First-principles data

hexagonal Be (beryllium) (space group P6_3/mmc, #194), -0.75% biaxial strain in the (10-10) plane; PBE; average volume per atom 8 Å3/atom [observed: unstrained Be (P63/mmc): volume 8.11 Å³/atom (diffraction)]
Cu (space group Fm-3m); SevenNet-l3i5 (machine-learned potential); average volume per atom 12 Å3/atom [observed: volume 11.50 Å³/atom (diffraction)]
trigonal TiRu3Al2 (space group P-3m1, #164); optB88-vdW; mean density of states in a window of roughly ±0.2 eV centred on EF 0.625 states/eV per atom
chalcopyrite LiInTe2 (space group I-42d); PBEsol; C44 14.91 GPa; frequency of the highest optical mode at Γ in the computed cell 328.5 cm⁻¹; Poisson's ratio (Voigt–Reuss–Hill average) 0.325; longitudinal wave speed cL in a polycrystal 2.873 km s⁻¹; polycrystalline transverse sound velocity 1.463 km s⁻¹; Debye temperature from elastic constants 153.1 K
LiAlGe (space group F-43m); PET-OMAD-S (machine-learned potential); G_Hill 43.98 GPa; Hill Young's modulus EH 105.7 GPa; C11 110.0 GPa; C12 33.42 GPa; C44 48.25 GPa; Poisson's ratio (Voigt–Reuss–Hill average) 0.201
cubic ordered LiI0.25Br0.75 (space group Pm-3m, #221); LDA; average volume per atom 20 Å3/atom
zincblende cadmium(II) selenide (space group F-43m, #216); HSE06; calculated Eg (direct) 1.227 eV [observed: band gap 1.7 eV (zincblende, 300 K)]
Ti2AlC MAX phase (space group P6_3/mmc, #194); r²SCAN; ρ(300 K) 11 μΩ·cm [observed: resistivity 39 μΩ cm (300 K)]
trigonal Ag2In3 (space group P-3m1, #164); r²SCAN; frequency of the lowest Γ-point optical mode (negative values denote imaginary frequencies) 46.63 cm⁻¹
trigonal TiNbB (space group P3m1, #156); PET-MAD-S 1.6 (machine-learned potential); frequency of the lowest Γ-point optical mode (negative values denote imaginary frequencies) 227.4 cm⁻¹
rhombohedral InBP2 (space group R3m, #160); PBE; average volume per atom 19 Å3/atom
orthorhombic PtAg3 (space group Pmmm, #47); PET-MAD-S 1.6 (machine-learned potential); formation energy from the elements 0.0 eV per atom